Computed values

## RhPdNi₂Sn₂ (space group P4mm)
HSE06 results
electronic density of states near the Fermi level (within about 0.2 eV): 0.295 states/eV per atom

## PdSn (space group P6/mmm)
r2SCAN results
remark: doubtful
electronic density of states near the Fermi level (within about 0.2 eV): 0.542 states/eV per atom

## TiCu2Al4 (space group R-3m), on the lattice of TiPt2Al4
PBEsol results
electronic density of states near the Fermi level (within about 0.2 eV): 0.391 states/eV per atom

## MoPd₂Ag (space group P4/mmm), at 16 GPa
HSE06 results
electronic density of states near the Fermi level (within about 0.2 eV): 0.382 states/eV per atom
spin polarisation of the electronic states near the Fermi level: 82.73 %
largest single-site spin moment (m_max): 2.510 μB

## Cr₃Fe (space group Cmcm), -1.6% biaxial strain in the (001) plane
PBEsol results
remark: doubtful: the cells may be in different spin or electronic states, so their differences needn't come from the stated change
electronic density of states near the Fermi level (within about 0.2 eV): 1.161 states/eV per atom

## HoIr₃Cu₂ (space group P6/mmm), on the lattice of HoCo3Cu2
BEEF-vdW results
electronic density of states near the Fermi level (within about 0.2 eV): 1.594 states/eV per atom
spin polarisation of the electronic states near the Fermi level: -41.27 %
largest single-site spin moment (m_max): 3.580 μB

## YAu₄Ag₂ (space group I4/mmm), +2% biaxial strain in the (001) plane, other dimensions held
r2SCAN results
electronic density of states near the Fermi level (within about 0.2 eV): 0.467 states/eV per atom
energy relative to the unstrained structure: 11.15 meV atom⁻¹
mean in-plane normal stress in the tension-positive convention: 4.481 GPa

## AlB2-type CrB₂
r2SCAN results
electronic density of states near the Fermi level (within about 0.2 eV): 0.400 states/eV per atom
avg. Fermi velocity v_F: 3.228 10⁵ m/s
spin polarisation of the electronic states near the Fermi level: 68.25 %
polycrystalline shear modulus in the Voigt-Reuss-Hill approximation: 197.2 GPa
Hill Young's modulus E_H: 466.5 GPa
C11: 604.7 GPa
experiment: shear modulus = 175 GPa (single crystal, 300 K, rectangular parallelepiped resonance), Young's modulus = 540 GPa, C11 = 583.7 GPa (single crystal, 300 K, rectangular parallelepiped resonance)

## W₂CoCuAl₄ (space group R3̄m)
LDA results
electronic density of states near the Fermi level (within about 0.2 eV): 0.708 states/eV per atom

## Nb2TiTaC4 (space group P3m1)
HSE06 results
remark: doubtful
electronic density of states near the Fermi level (within about 0.2 eV): 0.348 states/eV per atom

## Sc₆SnGeN (space group F4̄3m)
HSE06 results
electronic density of states near the Fermi level (within about 0.2 eV): 0.658 states/eV per atom

## MnCoIn (space group I4mm)
PBEsol results
electronic density of states near the Fermi level (within about 0.2 eV): 0.682 states/eV per atom
avg. Fermi velocity v_F: 3.134 10⁵ m/s
spin polarisation of the electronic states near the Fermi level: -35.25 %
largest single-site spin moment (m_max): 3.329 μB
atomic orbital magnetic moment (most magnetic element): 0.016 μB

## Pt₃In (space group I4/mmm)
WC results
electronic density of states near the Fermi level (within about 0.2 eV): 0.903 states/eV per atom
avg. Fermi velocity v_F: 3.331 10⁵ m/s

## Mg₄PtRh (space group Cmmm)
WC results
electronic density of states near the Fermi level (within about 0.2 eV): 0.334 states/eV per atom

## Zr₂WSi₂ (space group P4/mbm), +2.4% biaxial strain in the (001) plane
vdW-DF results
electronic density of states near the Fermi level (within about 0.2 eV): 0.368 states/eV per atom
energy relative to the unstrained structure: 18.74 meV atom⁻¹
mean in-plane normal stress in the tension-positive convention: 6.790 GPa

## Co₃PtAl₄ (space group Pmmm), on the lattice of Ru3PtAl4
PBEsol results
electronic density of states near the Fermi level (within about 0.2 eV): 0.473 states/eV per atom
spin polarisation of the electronic states near the Fermi level: 53.59 %
largest single-site spin moment (m_max): 0.587 μB

## Sr₄PdAu₃ (space group Pmm2), +1.5% uniaxial strain along [001]
PBEsol results
remark: doubtful
electronic density of states near the Fermi level (within about 0.2 eV): 0.481 states/eV per atom

## NbFe₂ (space group Fd3̄m)
revTPSS results
electronic density of states near the Fermi level (within about 0.2 eV): 1.251 states/eV per atom
spin polarisation of the electronic states near the Fermi level: -7.32 %
largest single-site spin moment (m_max): 1.686 μB

## Zr₂IrCo₃Si₄ (space group P4̄m2)
SG4 results
electronic density of states near the Fermi level (within about 0.2 eV): 0.537 states/eV per atom

## Sc₄Ir₃ (space group R3̄m), -1% uniaxial strain along [11-20]
HSE06 results
electronic density of states near the Fermi level (within about 0.2 eV): 0.534 states/eV per atom
energy relative to the unstrained structure: 0.676 meV atom⁻¹
longitudinal stress in uniaxial tension (+) or compression (−): -1.229 GPa

## PtPdNi2SiGe3 (space group Pm), -2.4% uniaxial strain along [001]
r2SCAN results
electronic density of states near the Fermi level (within about 0.2 eV): 0.291 states/eV per atom
energy relative to the unstrained structure: 4.024 meV atom⁻¹
longitudinal stress in uniaxial tension (+) or compression (−): -3.627 GPa

## MgLa₂ (space group I4/mmm), at 1.5 GPa
HSE06 results
electronic density of states near the Fermi level (within about 0.2 eV): 0.824 states/eV per atom
avg. Fermi velocity v_F: 4.995 10⁵ m/s

## SrMgGa₄ (space group P6/mmm)
r2SCAN results
electronic density of states near the Fermi level (within about 0.2 eV): 0.421 states/eV per atom

## MgLa₂NiIn (space group P4/mmm), +3% shear strain between [110] and [001]
r2SCAN+SOC results
electronic density of states near the Fermi level (within about 0.2 eV): 0.780 states/eV per atom
energy relative to the unstrained structure: 1.795 meV atom⁻¹
shear stress: 0.674 GPa

## IrO₂ (space group P4₂/mnm), +4.5% shear strain between [110] and [001]
r2SCAN+rVV10 results
electronic density of states near the Fermi level (within about 0.2 eV): 0.468 states/eV per atom
energy relative to the unstrained structure: 7.700 meV atom⁻¹
shear stress: 5.197 GPa

## TaRhCoCd (space group I4̄m2)
PBEsol results
electronic density of states near the Fermi level (within about 0.2 eV): 0.420 states/eV per atom
avg. Fermi velocity v_F: 4.672 10⁵ m/s

## 1T-PdS₂ (space group P3̄m1)
LDA results
electronic density of states near the Fermi level (within about 0.2 eV): 0.338 states/eV per atom
avg. Fermi velocity v_F: 4.959 10⁵ m/s

## Mn₄FePtNi₄ (space group P4mm), +1.6% biaxial strain in the (001) plane
HSE06 results
electronic density of states near the Fermi level (within about 0.2 eV): 0.183 states/eV per atom
spin polarisation of the electronic states near the Fermi level: 30.44 %
largest single-site spin moment (m_max): 4.088 μB
energy relative to the unstrained structure: 3.116 meV atom⁻¹
mean in-plane normal stress in the tension-positive convention: 2.421 GPa

## TiTaCu₅Pt (space group Pmm2), -2.4% biaxial strain in the (001) plane
PBEsol results
electronic density of states near the Fermi level (within about 0.2 eV): 0.653 states/eV per atom
energy relative to the unstrained structure: 12.68 meV atom⁻¹
mean in-plane normal stress in the tension-positive convention: -6.588 GPa

## Ti3Cu4 (space group I4/mmm), -1.2% biaxial strain in the (001) plane
OFR2 results
electronic density of states near the Fermi level (within about 0.2 eV): 0.432 states/eV per atom
spin polarisation of the electronic states near the Fermi level: -2.52 %
largest single-site spin moment (m_max): 0.367 μB
experiment: unstrained Ti3Cu4 (I4/mmm): ordered moment = 0.17 μB (single crystal, for Ti, 5 K, single-crystal neutron diffraction)

## Mo₄Co₃Ir₃ (space group P3m1)
PBEsol results
electronic density of states near the Fermi level (within about 0.2 eV): 1.111 states/eV per atom
spin polarisation of the electronic states near the Fermi level: 0.31 %
largest single-site spin moment (m_max): 1.557 μB

## CoCu2Al2 (space group I4/mmm)
v2-sregTM results
electronic density of states near the Fermi level (within about 0.2 eV): 0.545 states/eV per atom
spin polarisation of the electronic states near the Fermi level: -32.73 %
largest single-site spin moment (m_max): 1.670 μB